DFT results

Compound; Space group; System; Functional; Result; experiment
TiO2-II(001) surface; Pbcn; 4.9 Å film; DFT-PBEsol; surface energy σ 1.0 J m-2; TiO2 (rutile, P42/mnm): mean surface energy 2.2 J/m² (anhydrous surface)
Hf3SeS5; P31m; sheet, 2 layers; PET-OMAD-S+D3(BJ) (machine-learned potential); energy of cleavage 0.7 J m-2; -
rhombohedral LaCsNF(11-20) surface; R3m; 7.7 Å film; DFT-r2SCAN; ionization potential 1.9 eV; -
Sc3In2N5; I4/mmm; (110) surface, 4.5 Å film; DFT (LDA); CBM depth below vacuum 3.9 eV; -
cubic EuTe; Fm-3m; -; MACE-MPA-0 (machine-learned potential); average volume per atom 35 Å³ per atom; volume 35.68 Å³/atom (diffraction)
ordered Mg0.5Zn0.5; -; thin film exposing the (100) face, about 8 Å thick ({11-20} on the underlying hexagonal axes), with Al for the outermost Mg; DFT-PBE; N(E) within ~0.2 eV of EF 0.360 states/eV per atom; -
zinc blende ZnS(110) surface; -; 11.4 Å film; r2SCAN+D4; CBM depth below vacuum 3.4 eV; electron affinity 3.8 eV ((110) face, photoemission ionisation energy minus band gap)
alpha-Sn; Fd-3m; neutral Cu interstitial, 32-atom cell, from the pure elements; MACE-MPA-0 (machine-learned potential); E_form 1.1 eV; -
orthorhombic ordered Cd0.5Zn0.5Se; Pmc21; -; HSE06@PBE; computed band gap 1.7 eV; Cd0.5Zn0.5Se (alloy, F-43m): band gap 2.1 eV (experimental value quoted from Adachi's 2009 compilation)
monoclinic ordered TiSi0.5Ge0.5; C2/m; -; DFT-PBEsol; formation energy per atom -0.6 eV per atom; -
monoclinic ordered Ga0.75Al0.25P0.75As0.25; Cm; -; HSE06@PBE; computed band gap 2.1 eV; -
Cd2PCl; -; thin film exposing the (11-20) face, about 9 Å thick (on the ordered crystal's own axes), with Sb for the outermost P; DFT-PBEsol; ionization potential 5.0 eV; -